Computed values

r²SCAN run on KCl2F8 in I422 finished: site-projected magnetic moment of Cl = 0.13 μB, site-projected magnetic moment of F = 0.06 μB
r²SCAN run on V2MoCr in P4/mmm finished: DOS at EF = 0.73 per eV per atom
r²SCAN run on LiMgIrO4 in Imma finished: me* = 8.30 m0
r²SCAN+rVV10 run on EuAuSb in P63/mmc finished: ε2^inter(0.5 eV) = 24, ε2^inter(0.75 eV) = 20, ε2^inter(1 eV) = 12, ε2^inter(1.25 eV) = 8.2, ε2^inter(1.5 eV) = 8.0, ε2^inter(2 eV) = 23
r²SCAN run on In7Ga5 in Pmm2 finished: absorption cross section per unit volume of a small sphere in water from 400 to 700 nm = 3.0 μm²/μm³, absorption cross section per unit volume of a small sphere in water from 700 to 1350 nm = 0.82 μm²/μm³
r²SCAN run on ScHf3Zr3N8 in R-3m finished: average interband dielectric loss factor ε″ over the 800–2500 nm band = 0.44
r²SCAN run on Y2FeNi9 in Cmmm finished: plasma frequency = 3.93 eV, RMS Fermi velocity = 3.41 ×10⁵ m/s, resistivity–mean free path product (ρλ) = 13.0 ×10⁻¹⁶ Ω m², minimum plasma frequency = 3.85 eV, highest plasma frequency ωp in any direction = 3.99 eV, resistivity–mean free path product along the best axis = 12.9 ×10⁻¹⁶ Ω m²
r²SCAN+rVV10 run on InSn3Se6 in P21/m finished: atomic volume = 26.9 A^3/atom
r²SCAN run on W5SiB2 in I4/mcm (remark: metallic, and in good metals electrons carry most of the heat) finished: K/G = 1.97, longitudinal sound velocity vL = 5.83 km s⁻¹, S-wave velocity VS = 3.21 km s⁻¹, average acoustic velocity = 3.57 km s⁻¹, TD = 457 K, amorphous limit of the lattice thermal conductivity = 1.3 W m⁻¹ K⁻¹; vs lab value: Debye temperature = 470 K (calorimetric, low-temperature heat capacity)
r²SCAN run on ErCo3B2 in P6/mmm finished: absorption cross section per unit volume of a small sphere in water from 400 to 700 nm = 16 μm²/μm³, absorption cross section per unit volume of a small sphere in water from 700 to 1350 nm = 4.7 μm²/μm³
r²SCAN+rVV10 run on Nb2NiTe2Se4 in C2/m finished: ε2^inter(0.5 eV) = 17, ε2^inter(0.75 eV) = 6.5, ε2^inter(1 eV) = 9.4, ε2^inter(1.25 eV) = 9.8, ε2^inter(1.5 eV) = 11, ε2^inter(2 eV) = 11
r²SCAN + spin-orbit coupling run on K3TlBe2F8 in P-3m1 finished: valence-band spin splitting = 0.00 meV, spin-splitting parameter α of the valence band = 0.00 eV Å, conduction-band spin splitting = 0.00 meV, CB spin-splitting coefficient α = 0.00 eV Å